Calculated properties

Q: What does OFR2 give for HfNbMo₂ in P4/mmm?
A: The volume is 17 Å³ per atom.

Q: What does r²SCAN+D3(BJ) give for CdHfO3 in R-3?
A: The static dielectric constant is 15.

Q: What does r²SCAN+D3(BJ)-ATM give for Sc3BiSe4Cl4 in Cm?
A: The hole mass (harmonic mean over directions) is 2.206 m_e and the energy of mixing from BiSeCl and ScSeCl in the P63mc structure is 0.497 meV/atom.

Task: estimate the DFT-PBEsol result for Al₃PAs₂ in Imm2 (+3% isotropic strain within the (001) plane).
Answer: energy relative to the unstrained cell 13.06 meV/atom and mean in-plane stress, positive in tension 3.078 GPa

Q: What does MACE-MPA-0 (machine-learned potential) give for NbW2Mo2C5 in P3m1?
A: The volume is 11 Å³ per atom.

Q: What does DFT-r2SCAN give for Ba₂Sc₂P₂C in I4/mmm?
A: The volume is 24 Å³ per atom.

Task: estimate the DFT-r2SCAN result for IrGe in Pnma (fixed IrSi cell).
Answer: density of states within about 0.2 eV of the Fermi level 0.414 states/eV per atom

Task: estimate the PET-OMAD-S (machine-learned potential) result for RuPt₇ in Fm3̄m.
Answer: bulk modulus 280 GPa

Task: estimate the r²SCAN+D3(BJ)-ATM result for In₂SiGeO₇ in Imma.
Answer: mean electronic relative permittivity 4.075 and long-wavelength refractive index (mean over directions) 2.019

Task: estimate the WC result for Cd3SSe2 in P3m1.
Answer: formation energy -0.6 eV per atom

Task: estimate the r²SCAN+D3(BJ) result for BaSrCa₃O₅ in Cm (remark: doubtful: it includes the strain energy of another functional's geometry).
Answer: formation energy -3.1 eV per atom

Task: estimate the PBEsol+DMFT result for TiNbW₂N₄ in Amm2.
Answer: largest lasting moment of a d shell in the paramagnet 0.064 μB, largest instantaneous moment of a d shell 1.575 μB and mass enhancement of the quasiparticles 1.043

Task: estimate the r²SCAN+D3(BJ) result for Hf₂Zr₂Se₇Te in Pm.
Answer: volume 26 Å³ per atom

Q: What does DFT-r2SCAN give for TaNbRu3 in Cmcm?
A: The lowest optical phonon at the zone centre (negative if imaginary) is 68.10 cm⁻¹.

Q: What does r²SCAN+D3(BJ) give for CuC₂N₃ in Cmcm (-2% isotropic strain within the (001) plane)?
A: The volume is 12 Å³ per atom.

Task: estimate the HISS result for MgCuInTe₃ in Cm.
Answer: mean electron effective mass 0.15 electron masses

Q: What does DFT-r2SCAN give for SiGeO₄ in Cm?
A: The formation energy is -2.4 eV per atom.

Task: estimate the DFT-PBEsol result for KTaO₃ in R3̄.
Answer: highest zone-centre vibration of the computed cell 775.6 cm⁻¹

Q: What does PET-OMat-S (machine-learned potential) give for KInS2 in P3m1?
A: The formation energy is -0.8 eV per atom.

Q: What does DFT-PBEsol give for Ni₂Sn in Fd3̄m (remark: without LO-TO splitting)?
A: The highest zone-center phonon frequency is 339 cm⁻¹.

Q: What does DFT-PBEsol give for BaMgCu in P4/nmm (remark: without LO-TO splitting)?
A: The highest zone-center phonon frequency is 261 cm⁻¹.

Task: estimate the SevenNet-0+D3(BJ) (machine-learned potential) result for Ba₄BiAsO₈ in Cmmm.
Answer: bulk modulus 92 GPa

Q: What does DFT-PBEsol give for TaPO₅ in P4/nmm (fixed TaSbO₅ cell) (remark: without LO-TO splitting)?
A: The highest zone-center phonon frequency is 946 cm⁻¹.

Task: estimate the DFT (LDA) result for Ge₂Si in I4₁/amd (-1% isotropic strain within the (110) plane).
Answer: energy relative to the unstrained cell 2.078 meV/atom and mean in-plane stress, positive in tension -1.538 GPa

In experiments on unstrained FeGe2 (tetragonal Al2Cu type, I4/mcm), the ordered moment is 1.2 μB (for Fe).
Q: What does DFT (LDA) give for CuAl2-type FeGe₂ (under uniaxial strain of -2.4% in the [001] direction)?
A: The density of states within about 0.2 eV of the Fermi level is 0.513 states/eV per atom, the spin polarisation near the Fermi level is -25.87 %, the largest spin moment on one atom is 1.171 μB, the energy relative to the unstrained cell is 6.885 meV/atom and the uniaxial stress, positive in tension is -7.138 GPa.

Task: estimate the DFT-PBEsol result for MoSiC₂ in R3m.
Answer: lowest optical phonon at the zone centre (negative if imaginary) 135.5 cm⁻¹

Task: estimate the DFT-r2SCAN result for Hf2Ru in P4/mmm.
Answer: volume 19 Å³ per atom

Q: What does DFT-PBEsol give for LaBS₃ in C2/m?
A: The formation energy is -1.3 eV per atom.

Task: estimate the DFT-PBEsol result for BaIn2Ga2 in I4/mmm (+2.4% biaxial strain in the (110) plane).
Answer: volume 26 Å³ per atom

Task: estimate the DFT (LDA) result for Na₂HfCl₂Br₄ in C2/m.
Answer: calculated band gap 2.9 eV

Q: What does AM05 give for BaPdCuGa in R3m (+3% isotropic strain within the (0001) plane)?
A: The density of states within about 0.2 eV of the Fermi level is 0.592 states/eV per atom, the mean Fermi velocity is 5.025 10⁵ m/s, the energy relative to the unstrained cell is 19.99 meV/atom and the mean in-plane stress, positive in tension is 4.577 GPa.

Q: What does DFT-PBEsol give for TiMo2Pt in P42/mmc (remark: without LO-TO splitting)?
A: The highest zone-center phonon frequency is 344 cm⁻¹.